At the DFT-HSE06 level, orthorhombic As1 P1 [Cmc2₁] shows a theoretical energy band gap of 0.4 eV. Experiment gives P0.5As0.5 (alloy, Cmce) a band gap of 0.26 eV (absorption edge from polarised infrared reflection).
At the DFT-HSE06 level, rhombohedral Br2 Rb4 Te1 [R3̄m] shows a theoretical energy band gap of 2.8 eV.
According to r²SCAN+D4, H3PO [R3m] has a theoretical energy band gap of 5.0 eV.
According to DFT-r2SCAN, spinel MnV₂O₄ has a theoretical energy band gap of 0.2 eV.
According to DFT-HSE06, tetragonal cesium silver copper bromide (Cs₂AgCuBr₆) [I4/mmm] has a theoretical energy band gap of 0.0 eV.
According to DFT-r2SCAN, monoclinic H1 Lu2 Nb1 O6 [Pc] has a theoretical energy band gap of 3.9 eV.
At the DFT-r2SCAN level, orthorhombic lithium manganese copper phosphide (Li₂Mn₃CuP₃) [Pmmn] shows a theoretical energy band gap of 0.0 eV.
At the DFT-HSE06 level, orthorhombic sodium nickel phosphide (Na₂NiP₂) [Cmcm] shows a theoretical energy band gap of 1.0 eV.